First-principles data

Crystal & Space group & Case & experiment & Functional & Remark & Calculated band gap E$_g$ [eV] \\
\hline
Cd2AlPO2 & Cmc21 & - & - & DD-r2SCANH & - & 1.85 \\
cubic Sn$_7$Pb & P-43m & - & - & PBEsol+D3(BJ) & - & 0.00 \\
tetragonal LaFe$_2$P$_2$ & I4/mmm & under 6 GPa pressure & LaFe2P2 (I4/mmm) at ambient pressure: band gap 0 eV (a metal, no gap) & DFT-HSE06 & - & 0.00 \\
CdMg2Te3 & Imm2 & - & - & DSH & - & 3.25 \\
monoclinic LaZrN$_2$I & P2$_1$/m & under 2 GPa pressure & - & r2SCANh & - & 2.84 \\
TiVS4 & P2/m & - & - & BEEF-vdW & doubtful: it relaxed to a cell whose proportions differ from the given one's by over 8% & 0.00 \\
tetragonal MgIrNiGa & I-4m2 & - & - & DFT-PBEsol & - & 0.00 \\
triclinic CsHHfF$_6$ & P1 & - & - & v2-sregTM & - & 7.10 \\
trigonal InGaAlN$_3$ & P3m1 & under 2.5 GPa pressure & - & DFT-HSE06 & - & 2.00 \\
rhombohedral GeSnC$_3$ & R-3m & - & - & r2SCAN+rVV10 & - & 0.00 \\
monoclinic Fr$_2$Li$_3$I$_2$Br$_3$ & C2/m & - & - & DD-PBE0 & - & 6.29 \\
Mo3Bi & Pm-3n & - & - & HSEsol & - & 0.00 \\
tetragonal CaPb$_4$Se$_4$S & I4/m & - & - & DFT-r2SCAN & - & 1.33 \\
Cd3Hg2S5 & R3m & -1% uniaxial strain along [0001] & - & DFT-r2SCAN & - & 0.56 \\
cubic HfPdAuGa & F-43m & - & - & HISS & - & 0.00 \\
monoclinic Mg$_2$La$_2$Ag$_2$Si$_3$Ge & C2 & - & - & DFT-HSE06 & - & 0.00 \\